Computed values

Q: What does PBE0 give for BST50 (BaSrTi$_2$O$_6$) (#99) ((001)-plane biaxial strain: +3%)?
A: The calculated band gap is 3.86 eV.
When Ba0.5Sr0.5TiO3 (alloy, Pm-3m) is measured, the optical gap is 3.96 eV (film).

Task: estimate the DFT (r2SCAN) result for Li$_2$Br$_3$ (#167) (keeping the Li$_2$I$_3$ lattice).
Answer: calculated band gap 0.00 eV

Task: estimate the DFT (PBEsol) result for SnC$_2$O$_6$ (#5).
Answer: calculated band gap 2.68 eV

Q: What does DFT (PBEsol) give for PbSiSb2 (R3m)?
A: The calculated band gap is 0.00 eV.

Task: estimate the DFT (PBEsol) result for Ti$_5$CN$_4$ (#12) ([001], [010] shear strain component = +1.5%).
Answer: calculated band gap 0.00 eV

Q: What does DFT (PBE) give for Ga$_3$V$_3$N$_8$ (#6) (+3% uniaxial strain parallel to [001])?
A: The calculated band gap is 0.67 eV.

Q: What does GW (G0W0 from PBEsol) give for cubic BaTiO3 (Pm-3m) (+1.5% uniaxial strain along [001])?
A: The calculated band gap is 3.12 eV.
Experimentally, unstrained BaTiO3 (Pm-3m) has a band gap of 3.41 eV (thermal gap from high-temperature equilibrium conductivity (above 600 C), conductivity minimum vs PO2).

Q: What does DFT (PBE) give for Ge$_2$ZrTiO$_6$ (#38)?
A: The calculated band gap is 2.55 eV.

Task: estimate the DFT-LDA result for InGaN$_2$ (#8) ((010)-plane biaxial strain: -2.25%).
Answer: calculated band gap 0.72 eV
Measurements on In0.5Ga0.5N (alloy, wurtzite, P63mc) find a band gap of 1.75 eV (film, 295 K, optical absorption).

Task: estimate the DFT (PBE) result for YScGa4N6 (Cm).
Answer: calculated band gap 2.56 eV

Task: estimate the HSE06@PBE result for GeSi$_3$O$_8$ (#81) ((001)-plane biaxial strain: +0.8%).
Answer: calculated band gap 7.08 eV

Task: estimate the hybrid DFT (HSE06) result for MgZnAsCl (P3m1) (at 3 GPa).
Answer: calculated band gap 0.43 eV